Calculated properties

## hexagonal Laves phase ZrOs2, Zr-site Hf, on 1 of 12 sublattice sites
r2SCAN+SOC results
density of states within about 0.4 eV of the Fermi level: 0.840 states/eV per atom

## monoclinic Y2TaNbO8 (C2)
PBE0@PBE results
calculated widest gap near the Fermi level: 6.366 eV
calculated gap between filled and empty levels: 6.366 eV

## In6Te3Se2S (P3m1)
PBE+D3(BJ) results
lattice constant a: 4.168 Å
lattice constant c: 25.25 Å

## tetragonal CoNiSi4 (P4/mmm), (1 0 1) facet, 12.4 Å slab
PW91 results
work function: 4.88 eV

## hexagonal Y2Sc2Si3 (P-6m2), (11-20) facet, 9.4 Å slab
PBEsol results
mean distance to the nearest neighbour: 2.636 Å
distance between the film's outermost nuclei: 7.874 Å
shortest distance between two atoms: 2.501 Å

## wurtzite SiC, (10-10) facet, 16.0 Å film with H-terminated surfaces
PBEsol results
electron affinity: 2.56 eV

## orthorhombic HfSnO4 (Cmmm)
HSE06@PBE results
calculated band gap: 4.20 eV

## trigonal In9Al2GaTe3Se9 (P31m)
PBE+D3(BJ) results
formation energy: -0.43 eV per atom

## monoclinic Sn2Si4C5Ge (Cm)
LAK results
calculated band gap: 0.00 eV

## orthorhombic GaB2N3 (Imm2), N-site C (3-fold site), on 1 of 15 sublattice sites
PBEsol results
substitution energy: 3.85 eV

## C40 TaSi2 (P6222), (11-20) surface, 8.7 Å film
PBEsol results
surface energy: 2.33 J/m²

## L12 PtCu3
PBEsol results
remark: doubtful: it includes the strain energy of another functional's geometry
formation energy: -0.12 eV per atom
experimental value: formation enthalpy -43.19 kJ/mol (powder, direct synthesis calorimetry)

## monoclinic PtPdGeSi (Pm)
r2SCAN+rVV10 results
remark: doubtful: it includes the strain energy of another functional's geometry
formation energy: -0.55 eV per atom

## Si3C2Ge (I-4m2)
PBEsol+D3(BJ) results
density of states within about 0.2 eV of the Fermi level: 0.196 states/eV per atom

## MgInAlO4 (R3m), (11-20) surface, 6.6 Å film
PBE results
ionization energy: 5.76 eV

## beta-Si3N4 (P6_3/m)
HSE06@PBE results
calculated band gap: 5.79 eV
experimental value: Si3N4 (amorphous): band gap 5.0 eV (stoichiometric)

## tetragonal Ti3CrN4 (P4/mmm)
r²SCAN results
lattice constant a: 2.988 Å
lattice constant c: 8.430 Å
density: 5.553 g/cm³
mean distance to the nearest neighbour: 2.090 Å
mean distance from Ti to its 6 nearest neighbours: 2.114 Å

## monoclinic TaNbAsP (Pc), (0 1 0) facet, 4.8 Å slab
r²SCAN results
surface energy: 1.75 J/m²

## monoclinic AlGaO3 (C2/m), (100) surface, 15.7 Å film
revPBE results
calculated smallest direct gap: 2.675 eV
experimental value: AlGaO3 (alloy, R-3c): band gap 6.45 eV (film, XPS energy-loss onset)

## Au5Sn (R32), Ga substituting for Sn, 1 in 4
PBEsol results
remark: doubtful
density of states within about 0.4 eV of the Fermi level: 0.290 states/eV per atom

## trigonal CdZn2O3 (P3m1), neutral Zn vacancy (site 3 of 4), 48-atom simulation cell
PBEsol results
remark: doubtful: the moment doesn't fit the electron count, so bands are partly filled on this k-mesh
net spin moment of the cell: 1.72 μB
largest spin moment on one atom: 0.273 μB

## tetragonal NbSiAs (P4/nmm), (1 0 0) facet, 8.7 Å slab
LDA results
work function: 4.79 eV

## tetragonal LaIrSi3 (I4mm), neutral La vacancy, 25-atom supercell, elemental reference states
PET-OMat-S (machine-learned potential) results
formation energy: 4.55 eV

## rutile MgF2 (P4_2/mnm), (1 1 0) facet, 9.8 Å slab
PBE0 results
ionization energy: 10.77 eV